According to PBE, Sn3CGe2 (I-4m2) ((001) biaxial strain, ε = +1.5%) has a calculated band gap of 0.00 eV.
According to WC, Tl2Sn2H5Br (P4/mmm) (at 1 GPa) has a V/N of 18.6 Å³ per atom.
In the lab, TaGa3 (I4/mmm) shows a = 3.79, c = 8.94 Å (diffraction). According to PBEsol, TaGa3 (I4/mmm) has a calculated density of 10.52 g/cm3, an average nearest-neighbour interatomic distance of 2.671 Å, a length of lattice vector a of 3.777 Å, a lattice constant c of 8.636 Å and a ⟨dNN⟩ (Ga site, 12-fold coordination) of 2.802 Å.
According to rigid-ion Morse (force field), TiSi3O8 (P-4m2) (at 6 GPa) has a V/N of 17.6 Å³ per atom.
At the vdW-DF2 level, Hf3Si3N8 (P-6) shows a V/N of 14.3 Å³ per atom.
According to MACE-MPA-0 (machine-learned potential), AlInO3 (R3c) ((0001) biaxial strain, ε = +1%) has a V/N of 10.7 Å³ per atom.
According to r²SCAN, Al2NP (P3m1) has a V/N of 14.9 Å³ per atom.
According to LDA, antifluorite Ag2Te has an elastic stiffness constant C11 of 69.04 GPa, an elastic stiffness constant C12 of 76.43 GPa and an elastic stiffness constant C44 of -6.71 GPa.
According to PBE+D2, Co2OS (P-4m2) (spins alternating (110) planes) has a calculated band gap of 0.00 eV.
Experimentally, MgLa2TiO6 (P21/c) has a = 5.564 Å (powder XRD, on the paper's own axes). At the PBE level, MgLa2TiO6 (P21/c) shows a length of lattice vector a of 5.580 Å, a lattice constant b of 5.653 Å, a lattice constant c of 9.678 Å, a calculated density of 5.932 g/cm3, an average nearest-neighbour interatomic distance of 2.076 Å and a conventional unit-cell parameter β of 125.1 deg.
According to EAM (force field), Ti2TaCu3 (P3m1) has an elastic stiffness constant C11 of 94.65 GPa, an elastic stiffness constant C12 of 144.1 GPa, an elastic stiffness constant C13 of 54.32 GPa, an elastic stiffness constant C33 of 174.9 GPa and an elastic stiffness constant C44 of 26.57 GPa.
According to PET-OMat-S (machine-learned potential), LaSbTe (P4/nmm) (biaxially strained by +1.6% in the (110) plane, cell otherwise fixed) has an E_strained − E_unstrained of 5.845 meV/atom and an avg. in-plane stress (+ = tension) of 1.796 GPa.
Measurements on InS (Pnnm) find a highest zone-centre phonon of 317.6 cm⁻¹ (single crystal, 300 K, Raman scattering). At the MACE-MPA-0 (machine-learned potential) level, orthorhombic InS (remark: without LO-TO splitting) shows a highest phonon wavenumber at q = 0 (without LO–TO splitting) of 304 cm^-1.
According to GFN1-xTB (tight binding), Sc2Ga5InN8 (P-42m) has a frequency of the lowest Γ-point optical mode (negative values denote imaginary frequencies) of 66.75 cm^-1.
At the optB88-vdW level, W3MoSe8 (Pmm2) (+3% biaxial strain in the (010) plane, other dimensions held) shows an average electron effective mass of 0.62 m₀.
According to r²SCAN, ordered Si2.5Ge0.5C2 (I-4m2) (under uniaxial strain of +0.5% in the [001] direction) has an average Poisson strain of -0.136 %.
At the PBEsol level, ordered Sn0.25Si0.75C (P3m1) (biaxially strained by +3% in the (0001) plane, cell otherwise fixed) shows a frequency of the lowest Γ-point optical mode (negative values denote imaginary frequencies) of 116.3 cm^-1 and a mean electronic dielectric constant ε∞ of 8.049.
At the PBEsol level, ordered Si0.5Sn0.5 (P3m1) ((0001) biaxial strain, ε = -1%) (remark: doubtful: the gap is so narrow that the bands may be inverted) shows an average electron effective mass of 0.17 m₀.
According to WC, L11 CuNi ((0001) biaxial strain, ε = +1%) has a Fermi velocity averaged over the Fermi surface of 3.410 10⁵ m/s and a maximum spin magnetic moment on a single atom of 0.000 Bohr magnetons.
At the PET-OMat-S (machine-learned potential) level, SnSi2GeO8 (C2) (under uniaxial strain of +1.2% in the [010] direction) shows a V/N of 16.3 Å³ per atom.
At the PBE+D3(BJ) level, PtS2 (P-3m1) (-1% biaxial strain in the (0001) plane) shows an E_strained − E_unstrained of 2.664 meV/atom and an avg. in-plane stress (+ = tension) of -2.449 GPa.
At the LDA level, Ge5Si9 (R3m) (+0.75% uniaxial strain along [0001]) shows a V/N of 20.9 Å³ per atom.
According to PBE+U, Mn6AgCu2O12 (P-3) has a maximum spin magnetic moment on a single atom of 3.850 Bohr magnetons.
According to PBE, Ti2Mo5CrN8 (P3m1) has a calculated band gap of 0.00 eV.
At the rev-vdW-DF2 level, HfNbTi2O8 (Pmmm) (at 8 GPa) shows a V/N of 11.0 Å³ per atom.
At the r²SCAN level, TiSn2Ba3O9 (P4/mmm) ((100) biaxial strain, ε = +1.6%) shows a V/N of 14.0 Å³ per atom.
As measured, CuTe (Pmmn) has a formation enthalpy of -0.122 eV per atom (give or take 0.016, at 298 K, from the electromotive force of cells). According to rev-vdW-DF2, vulcanite CuTe (Pmmn) has an E_f of -0.05 eV atom⁻¹.
According to PET-OMAD-S (machine-learned potential), AlGa2P2As (P3m1) has a V/N of 21.0 Å³ per atom.
At the MACE-MPA-0 (machine-learned potential) level, SrCaHfIrO6 (I-4) (+1.5% uniaxial strain along [100]) shows an E_strained − E_unstrained of 1.309 meV/atom and a σ (uniaxial, tension positive) of 2.191 GPa.
At the PBE+D3(BJ) level, InTe (P6_3/mmc) (remark: without LO-TO splitting) shows a highest phonon wavenumber at q = 0 (without LO–TO splitting) of 202 cm^-1.
According to MACE-MPA-0 (machine-learned potential), ZnMnSe2 (R3m) (remark: not the ground state) has an E_f of -0.57 eV atom⁻¹.
At the PET-OMat-S (machine-learned potential) level, beta-MoGe2 (I4/mmm) (+1% biaxial strain in the (001) plane) shows an E_strained − E_unstrained of 3.487 meV/atom and an avg. in-plane stress (+ = tension) of 3.606 GPa.